First-principles data

* intermetallic NiAuIn (No. 216): r2SCAN ΔH_f -0.07 eV per atom
* ZrSSe (No. 164), constrained to the PtSSe lattice: HSE06+D3(BJ) (remark: doubtful: it relaxed to a cell whose proportions differ from the given one's by over 8%) near-Fermi-level density of states (DOS, window half-width ≈ 0.2 eV) 0.098 states/eV per atom
* SrPbSSe (No. 123): MS0 computed lowest direct bandgap 1.062 eV
* intermetallic TaNb₂Mo₃ (No. 65): HSEsol near-Fermi-level density of states (DOS, window half-width ≈ 0.2 eV) 0.541 states/eV per atom
* intermetallic YAu₂Al₃ (No. 191): PET-OMAD-S (machine-learned potential) volume per atom 18.2 A^3/atom
* barium zirconium oxide (Ba₄Zr₃O₁₀) (No. 139): PBEsol static k value 52.8
* vanadium fluoride (VF₅) (No. 9): rVV10 (remark: doubtful: two programs disagree under rVV10) volume per atom 14.1 A^3/atom; vs experiment: VF5 (Pnma): volume = 14.16 Å³/atom (diffraction)
* CaAg₂SiSTe₃ (No. 8): PBEsol (remark: without LO-TO splitting) highest optical phonon frequency at Γ 477 cm⁻¹
* Li2CdSiSeSTe2 (Cm): r²SCAN+D3(BJ) (remark: doubtful) harmonic average of the effective mass of holes over crystal directions 0.661 m₀
* Ba2HfS4 (I4/mmm): PBEsol (remark: doubtful) static k value 39.9
* GaGeP (No. 156), [0001]–[11-20] shear strain: +4.5%: Hartree-Fock+SOC computed bandgap energy 6.30 eV
* Cs2SrCl4 (I4/mmm), on the lattice of Cs2CaCl4: PBEsol+D3(BJ) computed lowest direct bandgap 5.289 eV
* strontium palladium tin silicide (SrPdSn₂Si) (No. 107): PBEsol (remark: without LO-TO splitting) highest optical phonon frequency at Γ 333 cm⁻¹
* MgHg₂Se₂Te (No. 44): LDA (VWN) computed bandgap energy 0.00 eV
* antiperovskite Mg₃NBi: PET-MAD-S 1.6 (machine-learned potential) K_0 71 GPa
* Cs₂BaCl₂Br₂ (No. 139): SevenNet-0 (machine-learned potential) ΔH_f -2.18 eV per atom